formula & symmetry & case & functional & remark & result & measured \\
\hline
Ti2CS MAX phase & - & - & HSEsol & - & volume 11.9 Å³ per atom & volume 12.49 Å³/atom (diffraction) \\
CsCl-type AlCo & - & - & HSE06+D3 & - & bulk modulus K 138 GPa & bulk modulus 162 GPa \\
tetragonal TlS & I4/mcm & - & HSE06+D3 & - & calculated energy band gap 1.05 eV & band gap 0.94 eV (thermal gap from electrical transport) \\
perovskite FeYO3 & - & on the r2SCAN+U structure & G₀W₀@r2SCAN & - & calculated energy band gap 2.93 eV & band gap 2.58 eV (indirect, n-type) \\
Bi2O2Se & I4/mmm & - & r2SCAN0 & of the electrons alone, at long wavelengths & real part of the refractive index 3.08; birefringence 0.342 & - \\
C14 Mn2Ta & - & - & GGA-PBE & - & a-axis lattice constant 4.807 Å; c 7.925 Å & a = 4.87, c = 7.95 Å (C14) \\
V2GeC & P6_3/mmc & - & MS2 & - & a-axis lattice constant 2.990 Å; c 11.969 Å & a = 3, c = 12.25 Å (MAX phase) \\
rocksalt AgCl & - & - & HSEsol & - & bulk modulus K 53 GPa & bulk modulus 43.9 GPa \\
AgCs2SbCl6 double perovskite & Fm-3m & - & vdW-DF3-opt2 & - & calculated energy band gap 1.23 eV & - \\
rock-salt SrSe & Fm-3m & - & vdW-DF2 & - & modulus of elasticity in shear (isotropic) 26.7 GPa; tensile modulus (isotropic) 65.4 GPa; ν_iso 0.225; stiffness matrix element C11 89.5 GPa; stiffness matrix element C12 14.6 GPa; stiffness matrix element C13 14.6 GPa & - \\
Ti5Sr2Ba3O15 & C2/m & - & r2SCAN+rVV10 & - & cohesive energy 6.61 eV/atom & - \\
MnP-type PdGe & Pnma & - & BEEF-vdW & - & a-axis lattice constant 5.939 Å; b-axis lattice constant 3.555 Å; c 6.434 Å & a = 5.782, b = 3.481, c = 6.259 Å (on the paper's own axes) \\
rocksalt MgS & Fm-3m & - & PBEsol, Reuss's bound at 300 K, on the crystal relaxed again in that & - & bulk modulus K 74 GPa & bulk modulus 78.9 GPa \\
mullite-type PbAlO4B & - & - & vdW-DF3-opt2 & - & stiffness matrix element C33 156 GPa; stiffness matrix element C44 89.9 GPa; stiffness matrix element C66 56.1 GPa & - \\
chalcopyrite ZnSiP2 & I-42d & - & HSE06+D3 & - & a-axis lattice constant 5.336 Å; c 10.345 Å & a = 5.4, c = 10.441 Å (chalcopyrite, 298 K) \\
Ti3GeC2 MAX phase & - & - & PBE0 & - & volume 12.1 Å³ per atom & - \\
CoSb3 skutterudite & - & - & optB88-vdW & - & bulk modulus K 83 GPa & bulk modulus 93 GPa (skutterudite) \\
B2 IrY & - & - & LAK & - & enthalpy of formation -0.92 eV/atom & formation enthalpy -132 kJ/mol (powder, direct synthesis calorimetry at 1473 K) \\
CsTi3Bi5 & P6/mmm & - & LAK & - & modulus of elasticity in shear (isotropic) 13.3 GPa; tensile modulus (isotropic) 33.7 GPa; ν_iso 0.268; stiffness matrix element C11 74.0 GPa; stiffness matrix element C12 29.2 GPa; stiffness matrix element C13 11.6 GPa & - \\
RbScSe2O6 & P6_3mc & - & r2SCAN meta-GGA & - & enthalpy of formation -1.89 eV/atom & - \\
Eu & Im-3m & - & HSE06+D3 & in its own antiferromagnetic order & net magnetic moment μ 0.00 μ_B/atom & - \\
UB4 & P4/mbm & - & rev-vdW-DF2 & - & net magnetic moment μ 0.00 μ_B/atom & - \\
B2S3-I & - & - & r2SCAN meta-GGA & - & a-axis lattice constant 4.155 Å; b-axis lattice constant 10.823 Å; c 19.059 Å; lattice angle β 96.42 degrees & - \\
NiLaO2 & P4/mmm & - & BEEF-vdW & in its own antiferromagnetic order & net magnetic moment μ 0.00 μ_B/atom & - \\